First-principles data

When HgZnGaSb2 in P2/m (on the lattice of HgZnGaBi2) is calculated with LDA, the N(E) within ~0.2 eV of E_F is 0.438 states/eV per atom.
We ran r2SCAN on a sheet of ZnTeMoO6 and found that its ionization energy is 8.14 eV.
We ran r2SCAN on Si2N2O in #36 (under biaxial strain of -2% in the (010) plane) and found that its frequency of the lowest Γ-point optical mode (negative values denote imaginary frequencies) is 197.8 cm^-1.
When P-AuBr (under biaxial strain of +1.6% in the (001) plane) is calculated with PBE0@PBE, the calculated minimum direct band gap is 3.239 eV.
We ran rVV10 on Hf3Nb2Mo3N8 in #6 and found that its N(E) within ~0.4 eV of E_F is 0.388 states/eV per atom.
When a sheet of TiSnS2Se2 is calculated with PBE, the lattice constant a is 3.578 Å, the cell length b is 6.507 Å, the average nearest-neighbour interatomic distance is 2.544 Å, the separation of the outermost nuclei along the surface normal is 3.253 Å, the shortest bond length from Ti to its first coordination sphere is 2.460 Å and the distance from Ti to its farthest first-shell neighbor is 2.623 Å.
When GdFe4Sb12 in #204 is calculated with PBE+U, the volume is 22.7 Å^3/atom.
When Ga2Al3NAs4 in #119 is calculated with LDA, the directionally averaged hole effective mass (harmonic mean) is 0.125 m0.
We ran PBEsol on Hf2ZrTiO8 in #111 (under biaxial strain of -1.5% in the (001) plane) and found that its calculated minimum direct band gap is 3.466 eV.
We ran r2SCAN on IrCu2 in #164 and found that its volumetric mass density is 13.91 g/cm^3, its average nearest-neighbour interatomic distance is 2.552 Å, its lattice constant a is 2.642 Å, its c is 6.308 Å and its ⟨d_NN⟩ (Ir site, 12-fold coordination) is 2.643 Å.
In the lab, GaP (P63mc) shows a band gap of 2.19 eV (nanostructure, film, 10 K, photoluminescence excitation). We ran GW (G0W0 from PBEsol) on wurtzite GaP (applied [0001]–[11-20] shear of +3.6%) and found that its calculated minimum direct band gap is 2.065 eV.
When a sheet of Fe2SSe (+3% uniaxial strain along a shortest lattice vector) is calculated with PBE0, the calculated band-gap energy is 0.00 eV.
We ran Stillinger-Weber (force field) on CdHgSSe in P3m1 and found that its single-crystal elastic constant C44 is 25.76 GPa, its ν (Hill average) is 0.287, its polycrystalline P-wave velocity is 3.782 km s⁻¹, its polycrystalline transverse sound velocity is 2.066 km s⁻¹ and its Debye temperature Θ_D from the average sound velocity is 230.2 K.
We ran PET-OMat-S+D3(BJ) (machine-learned potential) on MoSTe in #160 (under biaxial strain of +3.6% in the (0001) plane) and found that its elastic strain energy is 34.99 meV/atom and its mean in-plane stress (negative in compression) is 7.277 GPa.
When Hf2ZrWN4 in Cmmm is calculated with PET-OMat-S (machine-learned potential), the ΔE_f is -1.34 eV per atom.
We ran PBE on Sn2Ge3Se3Te2 in #160 (remark: without LO-TO splitting) and found that its ω_max(Γ) is 180 cm^-1.